Computed values

## tetragonal CaGaO [P4/nmm, no. 129]
BLYP results
remark: doubtful: it relaxed to a cell whose proportions differ from the given one's by over 8%
volume: 19 Å³/atom

## Ge-I
LAK results
volume: 24 Å³/atom
measured: volume 22.64 Å³/atom (298 K, diffraction)

## rock-salt BaSe [Fm-3m], +0.75% biaxial strain in the (001) plane
PET-MAD-S 1.6+D3(BJ) (machine-learned potential) results
volume: 36 Å³/atom
measured: unstrained BaSe (Fm-3m): volume 35.94 Å³/atom (diffraction)

## CuAu-ordered GaAlN$_{2}$, biaxial ε$_{∥}$ = -1%, (001) plane
PET-MAD-S 1.6 (machine-learned potential) results
volume: 11 Å³/atom

## cubic Li$_{2}$IrGa [F-43m, no. 216]
DFT (LDA) results
volume: 13 Å³/atom
measured: Li2IrGa (Fm-3m): volume 13.77 Å³/atom (diffraction)

## cubic SrNa [Pm-3m, no. 221]
PBEsol+D3(BJ) results
volume: 41 Å³/atom

## tetragonal Ti$_{2}$CuAg [P4/mmm, no. 123]
DFT-r2SCAN results
volume: 15 Å³/atom

## Ag2ZnGe [F-43m]
BLYP results
volume: 19 Å³/atom

## CdHgTe2 [P3m1]
Stillinger-Weber (force field) results
volume: 34 Å³/atom

## D022 TiAl$_{3}$, uniaxial [001] strain of +1.6%
PET-MAD-S 1.6 (machine-learned potential) results
volume: 16 Å³/atom

## tetragonal YInN$_{2}$ [P-4m2, no. 115]
DFT (LDA) results
volume: 16 Å³/atom

## D022 TaAl$_{3}$ [I4/mmm, no. 139]
DFT-r2SCAN results
volume: 16 Å³/atom
measured: volume 15.75 Å³/atom (293 K, diffraction)

## B2 MgSc [Pm-3m]
DFT-PBEsol results
volume: 23 Å³/atom

## Ga2AlP2As [I-4m2]
PET-OMAD-S (machine-learned potential) results
volume: 21 Å³/atom

## hexagonal LiGaGe [P6$_{3}$mc, no. 186]
DFT-r2SCAN results
volume: 17 Å³/atom
measured: volume 17.07 Å³/atom (diffraction)

## rock salt NaBr, biaxial ε$_{∥}$ = +3%, (111) plane
PBEsol+D3(BJ) results
volume: 25 Å³/atom
measured: unstrained NaBr (Fm-3m): volume 26.64 Å³/atom (diffraction)

## hexagonal ScAuGe [P6$_{3}$mc, no. 186], biaxial ε$_{∥}$ = -0.5%, (0001) plane
DFT-PBE results
volume: 19 Å³/atom
measured: unstrained ScAuGe (P63mc): volume 18.34 Å³/atom (diffraction)

## diamond (C)
PBE+D4 results
volume: 6 Å³/atom
measured: volume 5.67 Å³/atom (293 K, diffraction)

## tetragonal CuMgAs [P4/nmm, no. 129]
DFT-PBEsol results
volume: 17 Å³/atom
measured: volume 16.31 Å³/atom (diffraction)

## Hf2WCN2 [P3m1, trigonal]
DFT-PBE results
volume: 12 Å³/atom

## B2 ScCd [Pm-3m]
DFT-PBE results
volume: 22 Å³/atom

## trigonal RuIrAlCu [P3m1, no. 156]
DFT-PBEsol results
volume: 13 Å³/atom

## trigonal MgZnSSe [P3m1, no. 156]
WC results
volume: 23 Å³/atom

## galena (PbS) [Fm-3m, no. 225]
DFT-PBEsol results
volume: 26 Å³/atom
measured: volume 25.86 Å³/atom (120 K, diffraction)

## delafossite CuGaO2 [R-3m], at 10 GPa
PET-OMAD-S (machine-learned potential) results
volume: 10 Å³/atom
measured: CuGaO2 (R-3m) at ambient pressure: volume 11.32 Å³/atom (diffraction)

## rock salt MgS [Fm-3m, no. 225], pressure: 10 GPa
DFT-PBEsol results
volume: 16 Å³/atom
measured: MgS (Fm-3m) at ambient pressure: volume 17.61 Å³/atom (diffraction)

## tetragonal Hf$_{2}$Au [I4/mmm, no. 139]
RPBE results
volume: 21 Å³/atom
measured: volume 20.19 Å³/atom (diffraction)

## B2 LuMg
DFT (LDA) results
volume: 24 Å³/atom
measured: volume 25.89 Å³/atom (diffraction)

## hexagonal ScAgO$_{2}$ [P6$_{3}$/mmc, no. 194]
PET-OMAD-S (machine-learned potential) results
volume: 14 Å³/atom

## fluorite CaF$_{2}$
PET-OMAD-S (machine-learned potential) results
volume: 13 Å³/atom
measured: volume 13.50 Å³/atom (100 K, diffraction)

## trigonal TaMo$_{2}$ [P-3m1, no. 164]
PET-OMat-S (machine-learned potential) results
volume: 17 Å³/atom

## cubic Ni$_{3}$Si [Pm-3m, no. 221], uniaxial [110] strain of -1.6%
PET-OMat-S (machine-learned potential) results
volume: 11 Å³/atom